Simulation summary

formula	symmetry	functional	V/N [Å³/atom]	lab value
carbon (C)	Fd$\bar{3}$m	r2SCAN	5.6	volume = 5.67 Å³/atom (323 K, diffraction)
intermetallic Hf$_5$Ru$_6$Ga$_2$	I4/mmm	r2SCAN	16.2	-
tapiolite-(Mn) (manganese(II) tantalate)	-	r2SCAN+U	11.8	MnTa2O6 (Pbcn): volume = 11.71 Å³/atom (diffraction)
BaAgF$_6$ (barium silver fluoride)	R$\bar{3}$m	r2SCAN	14.8	-
orthorhombic Ba2TiO4	Pnma	HSE06	17.8	Ba2TiO4 (P21/c): volume = 17.61 Å³/atom (diffraction)
orthorhombic NiGe	Pnma	r2SCAN	13.3	volume = 13.40 Å³/atom (diffraction)
Y$_5$N$_4$F$_2$	P$\bar{3}$m1	r2SCAN+rVV10	14.2	-
Rh$_8$CdZn$_7$Sb$_8$ (rhodium cadmium zinc antimonide)	Immm	r2SCAN+rVV10	18.6	-
Nb3V9Au6C8	P31m	r2SCAN	12.5	-
AcGe2	P4332	r2SCAN	26.8	-
Cu$_2$Ga$_2$Te$_3$Se	C2	r2SCAN+rVV10	25.5	-
SrNi$_2$AlSi (strontium nickel aluminum silicide)	P4/nmm	r2SCAN	18.2	-
Cs$_2$Mg$_{19}$Te$_{20}$ (cesium magnesium telluride)	P$\bar{4}$m2	r2SCAN+rVV10	34.1	-
PtSi$_{23}$O$_{48}$	Cmmm	r2SCAN0	7.8	-
CaAl4	I4/mmm	r2SCAN	21.0	-
CdSiI$_2$F$_4$	I$\bar{4}$	r2SCAN	28.5	-
ScAlW$_3$O$_{12}$ (scandium aluminum tungsten oxide)	P2$_1$3	r2SCAN	17.5	-
Bi$_{12}$In$_{19}$ReO$_{48}$ (bismuth indium rhenium oxide)	C2	r2SCANh	14.7	-
Ca$_3$SnO (calcium tin oxide)	R$\bar{3}$m	HSE06	23.0	Ca3SnO (Pm-3m): volume = 22.59 Å³/atom (diffraction)
NiTi$_2$Mo$_{14}$S$_{31}$ (nickel titanium molybdenum sulfide)	P1	r2SCAN	18.8	-
intermetallic NdNiAl	P$\bar{6}$2m	r2SCAN	19.3	-
zinc silicofluoride (ZnSiF$_6$)	R$\bar{3}$	r2SCAN+rVV10	10.6	-
Pt5Ga3	Pbam	r2SCAN	14.9	Pt5Ga3 (Cmmm): volume = 14.74 Å³/atom (diffraction)
ZnBe$_2$N$_2$ (zinc beryllium nitride)	P$\bar{3}$m1	r2SCAN	7.7	-